Formula  Space group  Method  Electronic permittivity by r2SCAN  observed
TmCuO2  P3m1  r2SCAN  5.01  -
BaIn2Sb4  No. 62  r2SCAN  19.75  -
Rb2DyP5O15  No. 9  r2SCAN  2.55  -
zinc-blende cadmium(II) selenide  -  r2SCAN  6.49  CdSe (P63mc): electronic permittivity = 6
Mg2TeS  No. 122  r2SCAN  4.52  -
AgAlSiTe4  No. 82  r2SCAN  8.42  -
magnesium polonide (MgPo)  No. 216  r2SCAN  6.05  -
Rb2O2  Immm  r2SCAN  2.59  -
Ag3PSe4  Pmn21  r2SCAN  8.19  -
CaAs2O6  No. 162  r2SCAN  3.36  -
α-beryllium dihydride  -  r2SCAN  3.13  -
In2TeSe  No. 160  r2SCAN  7.50  -
BiGa2Al(BO3)4  C2  r2SCAN  3.63  -
cadmium metagermanate ilmenite  -  r2SCAN  4.20  -
hexagonal La2O2S  P-3m1  r2SCAN  4.88  electronic permittivity = 4.67
Ti3SnO8  Immm  r2SCAN  6.05  -